First-principles data

Compound & Symmetry & Case & Functional & Result & experimental value \\
\hline
BrCuO$_{2}$Sr$_{2}$ & R$\bar{3}$m & - & DD-r2SCANH with spin-orbit coupling & lowest direct band-to-band transition energy minus band gap in DD-r2SCANH 0.06 eV & - \\
BiIO$_{2}$Pb & Cmcm & - & optB86b-vdW & mass per unit volume 8.48 g cm⁻³; signed distance to the hull of all other phases (positive above) -61 meV per atom & - \\
Pt$_{5}$Se$_{8}$ & C2/m & - & r²SCAN & mass per unit volume 9.37 g cm⁻³; signed distance to the hull of all other phases (positive above) 123 meV per atom; cohesive energy 4.06 eV/atom; N(E$_{F}$) 0.30 per eV per atom & - \\
As$_{2}$Cl$_{12}$Mg$_{3}$ & Cm & - & r2SCAN+rVV10 & mass per unit volume 2.34 g cm⁻³; signed distance to the hull of all other phases (positive above) 32 meV per atom; cohesive energy 3.18 eV/atom & - \\
InNiPa & F$\bar{4}$3m & - & r²SCAN & volume per atom 21.7 A^3/atom & - \\
Ca2VTcO6 & P21/c & - & r2SCAN+U & volume per atom 11.2 A^3/atom & - \\
Al$_{3}$PdW$_{6}$ & P4/mmm & - & GGA-PBE & mass per unit volume 13.70 g cm⁻³; signed distance to the hull of all other phases (positive above) 184 meV per atom; cohesive energy 6.49 eV/atom; N(E$_{F}$) 0.66 per eV per atom & - \\
AlFe$_{8}$Mn$_{3}$S$_{16}$ & P$\bar{4}$m2 & double counting: fixed, kelvin: 600 & PBEsol+DMFT at 600 K with a fixed double counting & DMFT magnetic-ion character of the band-edge states (lesser of the two edge values, 0 if there is no gap or a broad band defines it) 0.0 % & - \\
KCo2O4 & P21/m & - & r²SCAN & mass per unit volume 4.32 g cm⁻³; cohesive energy 4.56 eV/atom; N(E$_{F}$) 0.25 per eV per atom & - \\
Be$_{3}$NP & Imma & - & HSE06 & computed min. direct gap 1.06 eV & - \\
F$_{6}$GdRb$_{3}$ & I4/m & - & r²SCAN & volume per atom 21.3 A^3/atom & - \\
B$_{4}$Mo$_{3}$TiV$_{2}$ & Amm2 & - & r²SCAN & formation energy -0.71 eV/atom & - \\
As$_{7}$Nb$_{3}$ & Im$\bar{3}$m & - & r²SCAN & mass per unit volume 7.06 g cm⁻³; signed distance to the hull of all other phases (positive above) 329 meV per atom; cohesive energy 4.16 eV/atom; N(E$_{F}$) 0.99 per eV per atom & - \\
barite-type BaO$_{4}$Se & - & - & diffusion Monte Carlo on cohesion (with LDA's fixed nodes, against r2SCAN) & cohesive energy correction ΔE$_{coh}$ from diffusion quantum Monte Carlo -0.06 eV/atom & - \\
Co$_{3}$Li$_{2}$Mn$_{5}$Se$_{10}$ & C222 & - & r²SCAN & net spin moment 0.70 Bohr magnetons per atom & - \\
FeRhV$_{6}$ & Pm$\bar{3}$ & - & r²SCAN & mass per unit volume 7.43 g cm⁻³; cohesive energy 4.99 eV/atom; N(E$_{F}$) 0.638 per eV per atom & - \\
AsLiSr & P$\bar{6}$2m & - & an optimally tuned hybrid with spin-orbit coupling & computed VBM–CBM gap 2.19 eV & - \\
Ag$_{3}$BO$_{3}$-II & - & - & r²SCAN & volume per atom 14.5 A^3/atom & Ag3BO3 (R32): volume 13.59 Å³/atom (diffraction) \\
Ba2Be4Al2O9 & P3 & - & r²SCAN & bulk modulus 146 GPa & - \\
ZrTe & P-6m2 & - & r²SCAN & net spin moment 0.00 Bohr magnetons per atom & - \\
O$_{7}$Rb$_{2}$SnTa$_{2}$ & Fmm2 & - & r²SCAN & mass per unit volume 6.91 g cm⁻³; signed distance to the hull of all other phases (positive above) 63 meV per atom; cohesive energy 5.93 eV/atom & - \\
Cl$_{13}$H$_{3}$N$_{2}$Si$_{2}$ & P1 & - & r2SCAN+D4 & formation energy -0.76 eV/atom & - \\
Eu(OCN)2 & Fdd2 & - & r2SCAN+rVV10 & formation energy -1.25 eV/atom & - \\
MgMnTe$_{3}$V & P$\bar{6}$c2 & - & r²SCAN & net spin moment 0.00 Bohr magnetons per atom & - \\
Be9B2C4 & R3m & - & r2SCAN+rVV10 & volume per atom 6.7 A^3/atom & - \\
K4WO4Te & Pm & - & r2SCAN+rVV10 & formation energy -2.00 eV/atom & - \\
LiZr5Sn3 & P63/mcm & - & GGA-PBE & mass per unit volume 6.98 g cm⁻³; signed distance to the hull of all other phases (positive above) 47 meV per atom; cohesive energy 5.14 eV/atom; N(E$_{F}$) 0.59 per eV per atom & - \\
CoGa$_{4}$ & I4/mmm & - & r²SCAN & largest atomic magnetic moment 0.68 μ_B; μ_0M_s 0.00 T; Fermi-level spin polarization magnitude 0.0 %; energy by which FM order is favored over the best competing order -12 meV per magnetic atom & - \\
ordered MgTe$_{0.25}$Se$_{0.75}$ & I$\bar{4}$2m & - & r2SCAN+rVV10 & formation energy -1.33 eV/atom & - \\
Br$_{3}$CsMn & Pm$\bar{3}$m & - & r2SCAN+U+rVV10 & computed VBM–CBM gap 3.51 eV & - \\
VF3 & R-3c & - & r²SCAN & net spin moment 0.50 Bohr magnetons per atom & - \\
AlLi$_{2}$RhS$_{4}$ & P2/c & - & r²SCAN & mass per unit volume 3.57 g cm⁻³; signed distance to the hull of all other phases (positive above) 36 meV per atom; cohesive energy 4.19 eV/atom & - \\